Computed values

trigonal Pt₃SeS₃Te₂ (space group P3m1) was studied in r2SCAN+D3(BJ), where its volume equals 21 Å³/atom.
cubic K₂MnFeC₆N₆ (space group Fm-3m) was studied in r2SCAN, where its largest spin moment on one atom equals 4.368 μB.
orthorhombic Zr₂Co₂Li (space group Immm) (under uniaxial strain of -3% in the [010] direction) was studied in MS2, where its energy relative to the unstrained cell equals 6.195 meV/atom and its uniaxial stress, positive in tension equals -4.085 GPa.
monoclinic ordered ZrCuSi₀.₇₅Ge₀.₂₅ (space group Pm) was studied in HSE06, where its volume equals 16 Å³/atom.
Within LDA, orthorhombic PbCu₃S₂Se₂ (space group Fmm2) is found to have a theoretical band gap of 0.0 eV.
Within optB88-vdW, cubic MgIrRhAl (space group F-43m) (biaxially strained by +3% in the (001) plane) is found to have a volume of 15 Å³/atom.
rhombohedral NiCoSi₄ (space group R-3m) (at the lattice parameters of IrCoSi₄) was studied in r2SCAN, where its mean distance to the nearest neighbour equals 2.352 Å and its mean distance from the Ni site to its 8 nearest neighbours equals 2.402 Å.
Within LDA, hexagonal Ti₄PbSb (space group P-6m2) is found to have a theoretical band gap of 0.0 eV.
monoclinic H₄CrO₂Cl₂ (space group C2/m) (all spins aligned parallel) was studied in PBE0, where its largest spin moment on one atom equals 3.700 μB.
cubic DyNi₂Pb (space group Fm-3m) was studied in PBEsol, where its density equals 12.00 g/cm³, its mean distance to the nearest neighbour equals 2.797 Å, its lattice constant a equals 6.460 Å and its mean distance from the Ni site to its 8 nearest neighbours equals 2.797 Å.
Within HSE06, monoclinic Sn₃O₄ (space group P2₁/c) (biaxially strained by +3% in the (100) plane) is found to have a theoretical band gap of 2.6 eV. As measured, Sn3O4 (P21/c) has a band gap of 2.46 eV (powder, nanostructure, UV-vis diffuse reflectance).
Within HSE06+D3, rhombohedral InGeTe₃ (space group R-3) (biaxially strained by -1.5% in the (0001) plane) is found to have a strain normal to the (0001) plane of 0.902 %.
Within PBEsol0, CsLiSe (space group Cmcm) is found to have a theoretical smallest direct gap of 3.348 eV.
cubic double perovskite Ba₂FeMoO₆ ((110) biaxial strain, ε∥ = -2.4%, ε⊥ = 0) was studied in r2SCAN (remark: doubtful), where its energy relative to the unstrained cell equals 20.05 meV/atom.
mu-Mo₆Co₇ (under uniaxial strain of +0.8% in the [0001] direction) was studied in PBEsol, where its volume equals 12 Å³/atom. In experiments on unstrained Mo6Co7 (R-3m), the volume is 12.90 Å³/atom (diffraction).
Within HSE06+D3(BJ), TaPt2Se3Te3 (space group Cm) (at 2 GPa) is found to have a volume of 22 Å³/atom.